Calculated properties

According to r²SCAN, Ag₂IrWO₆ (R3̄) has a largest atomic magnetic moment of 0.40 μ_B, a magnetisation μ0M of 0.10 T, an absolute DOS spin polarization at EF of 87 % and an energy advantage of parallel spin alignment over the best alternative arrangement of 21 meV per magnetic atom.
At the HSE06 level, TmScS3 (Pnma) (remark: 4f levels left out) shows a computed direct gap Eg^dir of 2.96 eV.
At the HSE06+D3 level, AlTiSe₃ (Cmc2₁) shows a computed direct gap Eg^dir of 1.19 eV and a crystallographic density Dx of 4.63 g/cm^3.
At the r2SCAN+rVV10 level, Pb₃YBiSe₃ (Pm3̄m) shows a formation enthalpy of -0.75 eV/atom.
According to r²SCAN, a L10 NiPd(100) slab has a WF of 4.63 eV.
According to r²SCAN, BaO (barium monoxide) (P4₂/mmc) has a mean atomic volume of 25.5 Å3/atom.
According to r²SCAN, cubic cadmium(II) fluoride has an elastic shear modulus of 35 GPa and a Young's modulus E of 94 GPa. Experiment gives it a shear modulus of 33.01 GPa (fluorite, 295 K, Hill average of single-crystal constants, ultrasonic pulse).
At the r²SCAN level, AlPO₄ (aluminum orthophosphate) (Pnma) shows a high-frequency dielectric constant ε∞ (r2SCAN) of 2.72. When AlPO4 (P3221) is measured, the electronic permittivity is 2.35 (along c, optical value quoted from Weber's handbook).
At the r2SCAN+rVV10 level, LaBiRuO₅ (P1̄) (NSP calculation) shows a formation enthalpy of -2.06 eV/atom.
According to r²SCAN, RaLa₂Y₂Sc₂HfO₁₂ (P1) has a crystallographic density Dx of 6.78 g/cm^3 and an atomisation energy per atom of 7.01 eV/atom.
According to r²SCAN, GeSi₂O₆ (C2/c) has a crystallographic density Dx of 3.24 g/cm^3, a decomposition energy ΔEd (compound minus competing phases) of 32 meV per atom and an atomisation energy per atom of 5.95 eV/atom.
At the r²SCAN level, Fe₁₃Pt₃ (Amm2) shows a largest atomic magnetic moment of 3.03 μ_B, a magnetisation μ0M of 2.21 T, an absolute DOS spin polarization at EF of 50 % and an energy advantage of parallel spin alignment over the best alternative arrangement of 87 meV per magnetic atom.